According to r2SCAN meta-GGA, hexagonal iron carbodiimide in P63/mmc has a mean atomic volume of 10.2 A^3/atom. Measurements on it find a volume of 10.87 Å³/atom (293 K, diffraction). According to r2SCAN+D4, tetragonal germanium diselenide in P42/nmc has a mean atomic volume of 25.8 A^3/atom. According to GGA-PBE, orthorhombic potassium tetrachloroborate in Pmn21 has a mean atomic volume of 30.0 A^3/atom. According to r2SCAN+U, FeAuF4 in Pmna has a mean atomic volume of 15.4 A^3/atom. At the r2SCAN+U level, cubic Ba2MnO6Tc in Fm-3m shows a mean atomic volume of 13.6 A^3/atom. At the r2SCAN+rVV10 level, orthorhombic TaTcTe4 in Pmma shows a mean atomic volume of 26.2 A^3/atom. According to r2SCAN meta-GGA, hexagonal Al3MnZr5 in P63/mcm has a mean atomic volume of 19.9 A^3/atom. According to GGA-PBE, cubic Be2OsTa in Fm-3m has a mean atomic volume of 12.0 A^3/atom. According to r2SCAN meta-GGA, orthorhombic HMoOs in Pmma has a mean atomic volume of 10.4 A^3/atom. At the HSE06 hybrid DFT level, orthorhombic Fr2S4Zn3 in Ibam shows a mean atomic volume of 27.0 A^3/atom. At the r2SCAN meta-GGA level, cubic CaGeLi2 in Fm-3m shows a mean atomic volume of 17.9 A^3/atom. At the r2SCAN meta-GGA level, orthorhombic Ga2La5Ni in Fmmm shows a mean atomic volume of 28.4 A^3/atom. According to r2SCAN meta-GGA, cubic LuMn3Rh4 in Im-3m has a mean atomic volume of 15.1 A^3/atom. According to r2SCAN meta-GGA, A-site-ordered perovskite Cu3LaMn4O12 has a mean atomic volume of 9.7 A^3/atom. At the r2SCAN meta-GGA level, monoclinic CoS4V2 in C2/m (spin-paired calculation) shows a mean atomic volume of 14.3 A^3/atom. According to r2SCAN meta-GGA, hcp gallium has a mean atomic volume of 18.0 A^3/atom. As measured, Ga (Cmcm) has a volume of 18.68 Å³/atom (257 K, diffraction). At the r2SCAN+rVV10 level, hexagonal AcAuSn in P63mc shows a mean atomic volume of 28.5 A^3/atom. At the r2SCAN+rVV10 level, KCuS in Pnma shows a mean atomic volume of 28.6 A^3/atom. At the r2SCAN+U+rVV10 level, tetragonal chromium(II) fluoride in I41/a shows a mean atomic volume of 13.2 A^3/atom. Experimentally, CrF2 (P21/c) has a volume of 12.96 Å³/atom (diffraction). At the r2SCAN+U level, monoclinic iron(II) oxide in C2/c shows a mean atomic volume of 10.3 A^3/atom. Experimentally, FeO (R-3m) has a volume of 10.07 Å³/atom (8 K, diffraction). According to GGA-PBE, triclinic F10FeMn3 in P-1 has a mean atomic volume of 13.7 A^3/atom. At the r2SCAN meta-GGA level, orthorhombic Cu4K3S8 in Imm2 shows a mean atomic volume of 30.3 A^3/atom. At the r2SCAN meta-GGA level, tetragonal Ni2Se2Tl in I4/mmm (spin-paired calculation) shows a mean atomic volume of 20.1 A^3/atom. As measured, Ni2Se2Tl (I4/mmm) has a volume of 20.28 Å³/atom (diffraction). At the GGA-PBE level, rhombohedral Mg2Sb4Te5 in R-3m shows a mean atomic volume of 31.1 A^3/atom.